1. magnesium cadmium selenide (MgCd2Se3) (P21), under uniaxial strain of -0.5% in the [010] direction: mBJ calculated bandgap energy 2.51 eV
2. WMoSe2Te2 (P3m1), biaxial ε_∥ = +2.25%, (0001) plane: GW (G₀W₀@PBEsol) calculated bandgap energy 0.86 eV
3. Zn6S5Se (P3m1), -3% biaxial strain in the (0001) plane: GLLB-SC calculated bandgap energy 2.75 eV
4. 1:2 ordered perovskite Ba3MgNb2O9, at 10 gigapascals: optB86b-vdW calculated bandgap energy 2.91 eV
5. BaSrZrTiO6 (Pmmm): SCAN calculated bandgap energy 2.68 eV
6. hafnium titanium tin sulfide (Hf2TiSnS8), two-dimensional (2D) nanosheet: HSE06 calculated bandgap energy 1.35 eV
7. TaTiRu2Rh2Co2 (Pmmm), +2.4% biaxial strain in the (001) plane: PBEsol calculated bandgap energy 0.00 eV
8. Ba3SnTi2O9 (P4/mmm), -0.5% biaxial strain in the (100) plane: PBEsol calculated bandgap energy 1.70 eV
9. scandium bismuth aluminum oxide (Sc2BiAl3O9) (Cmmm), at the lattice parameters of Sc2YAl3O9: PBE calculated bandgap energy 1.93 eV
10. MgGeP2 (I-42d): HSE06@PBE calculated bandgap energy 2.15 eV [measured: MgGeP2 (sphalerite, F-43m): band gap = 2.0 eV]
11. barium zirconium titanium oxide (Ba2ZrTiO6) (P4/mmm), biaxial ε_∥ = +2%, (001) plane: LDA calculated bandgap energy 1.98 eV [measured: unstrained Ba2ZrTiO6 (alloy, Pm-3m): band gap = 3.3 eV (diffuse reflectance)]
12. ordered Sc0.5Ga0.5N (P4/mmm), uniaxial [100] strain of -2.4%, laterally clamped: HSE06 calculated bandgap energy 0.58 eV